First-principles data

Cs₂HgS₄Sn (space group C2, #5) by AK13 -> conduction-band effective mass 0.98 m_0
Ba₂FeInO₆ (space group Fm3̄m, #225) by PBEsol (remark: not the ground state; without LO-TO splitting) -> highest-frequency Γ mode without LO–TO splitting 703 cm⁻¹
Nd2PtCu (space group Amm2) by PET-OMat-S (machine-learned potential) -> bulk elastic modulus 72 GPa
BiLuO₃ (space group R3̄, #148), 2 GPa by HSE06 -> calculated minimum direct band gap 3.643 eV
O₃SnTi (space group P2₁/m, #11), lattice fixed to that of PbTiO₃ by HSE06 -> calculated energy gap 3.16 eV [experimental value: unstrained O3SnTi (R-3): band gap 1.82 eV (powder, diffuse reflectance)]
Ag₂InZn (space group Cmmm, #65) by PBEsol -> volume 17.4 A^3/atom
Si₃Sn (space group Imm2, #44), -0.8% axial strain in the [001] direction by GFN1-xTB (tight binding) -> volume 24.0 A^3/atom
InSc₂Te (space group R3m, #160), lattice fixed to that of Sc₂InSe by mBEEF -> DOS within ~0.2 eV of EF 0.677 states/eV per atom